Computed values

## FeCoN2 (P-4m2, #115)
DFT (PBEsol) results
calculated electronic band gap: 0.0 eV

## wurtzite SiGe (P6_3mc, #186), biaxially strained by +3.6% in the (0001) plane, cell otherwise fixed
vdW-DF-cx results
E_strained − E_unstrained: 32.52 meV/atom
average in-plane stress (σxx + σyy)/2 (tensile > 0): 6.132 GPa

## Ni2Co3Fe5 (Cmmm, #65)
DFT (PBE) results
ΔEf: 0.0 eV/atom

## Mo3CrO12 (Pm, #6), ε_[010] = +0.5%, uniaxial
rVV10 results
maximum first-shell O–neighbour separation r_max: 1.951 Å
mean lateral strain ε_lat: -0.261 %

## AlW2Ti2C3 (P3m1, #156), ε_[0001] = +2%, uniaxial
DFT (PBE) results
average volume per atom: 12 Å3/atom

## hexagonal cadmium selenide
DFT-LDA results
average volume per atom: 28 Å3/atom
measured: volume = 28.05 Å³/atom (diffraction)

## Hg2PI (R3m, #160), ε_[11-20] = -1.2%, uniaxial
PBE+D3(BJ) results
mean lateral strain ε_lat: 0.448 %

## CdMgSTe (P3m1, #156), biaxially strained by +3% in the (0001) plane, cell otherwise fixed
PW91 results
remark: without LO-TO splitting
maximum zone-center phonon frequency (no LO-TO splitting): 314 cm⁻¹